DFT results

Al3Pt2 [P-3m1, #164], +3% biaxial strain in the (0001) plane, other dimensions held
functional: PBEsol
remark: doubtful
Drude plasma energy (along c): 4.305 eV

AlNiAgTi [P4mm, #99]
functional: PBEsol
Drude plasma energy (along c): 4.142 eV
resistivity times mean free path, ρλ (mean over directions): 8.051 10⁻¹⁶ Ω m²
resistivity times mean free path, ρλ (in the basal plane): 6.680 10⁻¹⁶ Ω m²
resistivity times mean free path, ρλ (along c): 13.65 10⁻¹⁶ Ω m²

WTaSi4 [P4/mmm, #123]
functional: PBEsol
remark: doubtful
Drude plasma energy (along c): 2.235 eV

WTiN2 [P-6m2, #187]
functional: PBEsol
remark: doubtful
Drude plasma energy (along c): 1.257 eV

CoAl [P4/mmm], on the lattice of TiAl
functional: PBEsol
Drude plasma energy (along c): 5.955 eV
resistivity times mean free path, ρλ (mean over directions): 7.846 10⁻¹⁶ Ω m²
resistivity times mean free path, ρλ (in the basal plane): 8.753 10⁻¹⁶ Ω m²
resistivity times mean free path, ρλ (along c): 6.499 10⁻¹⁶ Ω m²

B1 yttrium monoselenide, +2% biaxial strain in the (001) plane
functional: PBE
Drude plasma energy (along c): 6.235 eV
resistivity times mean free path, ρλ (mean over directions): 11.07 10⁻¹⁶ Ω m²
resistivity times mean free path, ρλ (in the basal plane): 11.26 10⁻¹⁶ Ω m²
resistivity times mean free path, ρλ (along c): 10.72 10⁻¹⁶ Ω m²

VNbN2 [P-6m2]
functional: PBEsol
remark: doubtful
Drude plasma energy (along c): 1.294 eV

TaWGe2Si2 [P4/mmm, #123]
functional: PBEsol
remark: doubtful
Drude plasma energy (along c): 2.667 eV
resistivity times mean free path, ρλ (along c): 43.45 10⁻¹⁶ Ω m²

NbWSi4 [P4/mmm], on the lattice of VWSi4
functional: PBEsol
remark: doubtful
Drude plasma energy (along c): 2.614 eV

AlNaSi [P4/nmm, #129]
functional: r2SCAN
remark: doubtful
Drude plasma energy (along c): 0.338 eV

CuNi [P4/mmm, #123], on the lattice of IrCu
functional: PBEsol
Drude plasma energy (along c): 5.019 eV
resistivity times mean free path, ρλ (mean over directions): 6.717 10⁻¹⁶ Ω m²
resistivity times mean free path, ρλ (in the basal plane): 6.212 10⁻¹⁶ Ω m²
resistivity times mean free path, ρλ (along c): 8.022 10⁻¹⁶ Ω m²

WC-type niobium nitride, at 1.5 GPa
functional: PBEsol
remark: doubtful
Drude plasma energy (along c): 1.419 eV
expt.: NbN (Fm-3m): plasma energy = 9.15 eV (film, Drude-Lorentz fit to a published dielectric function)